Calculated properties

According to hybrid DFT (HSE06), CsCoF3 (11-20) (P6_3/mmc, No. 194) (12.5-Å-thick slab) (remark: doubtful: the run may have ended in a false, metastable or unconverged electronic or spin state) has an ionization potential of 5.78 eV.
At the DFT (r2SCAN) level, Si substituting for Sn (8-fold site) in Sr5Sn3 (Fmmm) (1 in 12) shows a lattice constant a of 12.10 Å, a lattice constant b of 12.11 Å, a lattice constant c of 16.43 Å, a mean distance from the doped site to its 8 nearest neighbours of 3.515 Å and a change in volume per atom of -1.072 %.
According to DFT (r2SCAN), Si substituting for Co in Ta2Co (I4/mcm) (1 in 8) has a lattice constant a of 6.104 Å, a lattice constant c of 4.967 Å, a mean distance from the doped site to its 10 nearest neighbours of 2.613 Å and a change in volume per atom of 0.835 %.
At the hybrid DFT (HSE06) level, the (001) surface of SrCuBiS3 (P21/m) (8.4 Å film) (remark: doubtful: it includes the strain energy of another functional's geometry) shows a surface energy of 0.30 J/m2.
At the vdW-DF2 level, a neutral P antisite on the Au site in La2Pd3AuP4 (P-4m2, No. 115) (supercell size: 40 atoms, reference: pure elements) (remark: doubtful: it includes the strain energy of another functional's geometry) shows a formation energy of 1.13 eV.
At the r²SCAN+rVV10 level, Au substituting for Ge in GeBi2Te4 (R-3m) (1 in 4) shows a lattice constant a of 4.321 Å, a lattice constant c of 41.38 Å, a mean distance from the doped site to its 6 nearest neighbours of 2.951 Å and a change in volume per atom of -2.018 %.
According to hybrid DFT (HSE06), Cr5Te4Se4 (C2/m, No. 12) has a density of states within about 0.4 eV of the Fermi level of 0.246 states/eV per atom, a spin polarisation near the Fermi level of 39.44 % and a largest spin moment on one atom of 3.325 μB.
According to optB88-vdW, substitutional Cd on the Pt site in NbPt2 (Immm, No. 71) (1-in-18 replacement) has a density of states within about 0.4 eV of the Fermi level of 0.565 states/eV per atom.
According to SevenNet-0 (machine-learned potential), Sr2CaAu (1 1 0) (Pnma, No. 62) (9.4-Å-thick slab) has a surface energy of 0.25 J/m2.
According to PET-OMat-S+D3(BJ) (machine-learned potential), Th2S2SeH2 (R-3m, No. 166) has a formation energy of -1.53 eV/atom.
At the r²SCAN+SOC level, Ba2AgSi (R3m, No. 160) shows a density of states within about 0.2 eV of the Fermi level of 0.552 states/eV per atom and a mean Fermi velocity of 3.137 10⁵ m/s.
At the DFT (LDA) level, Li4Zn2SiGeS8 (C2, No. 5) (remark: doubtful: it includes the strain energy of another functional's geometry) shows an energy of mixing from Li2ZnSiS4 and Li2ZnGeS4 in the I-4 structure of 0.545 meV/atom.
At the Hartree-Fock level, RbNaMg2P2 (P4mm, No. 99) shows a bulk modulus of 23 GPa.
According to PBEsol+DMFT, MgZrNi2 (Fm-3m, No. 225) has a theoretical band gap of 0.00 eV.
At the DFT-PBEsol level, YZr4Ru5 (1 1 0) (P4/mmm, No. 123) (9.2-Å-thick slab) shows a surface energy of 2.25 J/m2.
According to HSE06+D3(BJ), a neutral F interstitial defect in NbW2ReSe8 (Imm2, No. 44) (supercell size: 24 atoms, reference: pure elements) (remark: doubtful: it includes the strain energy of another functional's geometry) has a formation energy of 0.31 eV.
At the DFT (LDA) level, substitutional Ge on the Al site (next to 1 As and 3 P) in Ga5Al2P4As3 (R3m, No. 160) (1-in-6 replacement) (remark: doubtful) shows a net spin moment of the cell of 0.162 μB and a largest spin moment on one atom of 0.024 μB.
At the DFT-PBEsol level, a neutral vacancy on the Fe sublattice (next to 6 Co and 6 Ni) in Fe2Co2PtNi3 (Pmm2, No. 25) (periodic cell with 32 atoms) shows a density of states within about 0.4 eV of the Fermi level of 0.967 states/eV per atom, a spin polarisation near the Fermi level of -47.73 %, a net spin moment of the cell of 42.15 μB and a largest spin moment on one atom of 2.901 μB.
According to DFT-PBEsol, Ti2Al (I4/mmm, No. 139) has a density of states within about 0.4 eV of the Fermi level of 0.912 states/eV per atom.
According to LC-ωPBE, substitutional B on the Cu site (site 1 of 2) in kesterite-type Cu2ZnGeS4 (1-in-8 replacement) has a theoretical widest gap near the Fermi level of 6.454 eV and a theoretical gap between filled and empty levels of 6.454 eV. In the lab, undoped Cu2ZnGeS4 (I-4) shows a band gap of 2.11 eV (10 K, optical transmission).
At the DFT-PBEsol level, CrRuIrGa (1 1 0) (F-43m, No. 216) (4.2-Å-thick slab) (remark: not the ground state) shows a magnetic moment of 0.00 μB/atom.
According to hybrid DFT (HSE06), substitutional Li on the Fe site in L12 Fe3Ge (1-in-24 replacement) has a density of states within about 0.4 eV of the Fermi level of 0.319 states/eV per atom, a spin polarisation near the Fermi level of -36.05 %, a net spin moment of the cell of 65.47 μB and a largest spin moment on one atom of 3.066 μB.
According to DFT (LDA), Ga5Ge (0 1 0) (Cmmm, No. 65) (6.0-Å-thick slab) has a work function of 4.65 eV.
According to hybrid DFT (HSE06), a neutral vacancy on the Ru sublattice in WRu3Ge4 (R3, No. 146) (periodic cell with 32 atoms) has a density of states within about 0.4 eV of the Fermi level of 0.408 states/eV per atom.
At the hybrid DFT (HSE06) level, Hg3ZnSe2Te2 (11-20) (R3m, No. 160) (11.0-Å-thick slab) shows a theoretical band gap of 1.20 eV.
According to r²SCAN+SOC, a neutral Ge vacancy (site 1 of 3) in Pd4PtNiGe3 (P1) (27-atom cell, from the pure elements) (remark: doubtful: it includes the strain energy of another functional's geometry) has a formation energy of 2.29 eV.
According to DFT-PBEsol, a (001)-oriented film of Ta2W3 (t_film ≈ 8 Å, surface ∥ parent {100}_cubic) has a work function of 4.22 eV.
According to BEEF-vdW, a neutral vacancy on the Ga sublattice (site 1 of 4) in Ga4TeS3 (P3m1, No. 156) (supercell size: 32 atoms, reference: pure elements) (remark: doubtful: it includes the strain energy of another functional's geometry) has a formation energy of 2.49 eV.
According to PET-OMat-S (machine-learned potential), a neutral Ge vacancy (next to 2 Si and 2 Sn) in SnSi3CGe3 (Pmm2) (32-atom cell, from the pure elements) has a formation energy of 0.18 eV.
According to DFT (r2SCAN), BiI2Br (P1, No. 1) (remark: doubtful: it includes the strain energy of another functional's geometry) has an energy of mixing from BiBr3 and BiI3 in the R-3 structure of 4.099 meV/atom.
According to r²SCAN+rVV10, W substituting for Ti in Ti2VAu (P42/mmc) (1 in 16) has a density of states within about 0.4 eV of the Fermi level of 0.988 states/eV per atom.
According to r²SCAN+D3(BJ)-ATM, Cu substituting for Mo in MgMoN2 (P63/mmc) (1 in 8) (remark: doubtful: the moment doesn't fit the electron count, so bands are partly filled on this k-mesh) has a net spin moment of the cell of 2.125 μB and a largest spin moment on one atom of 0.376 μB.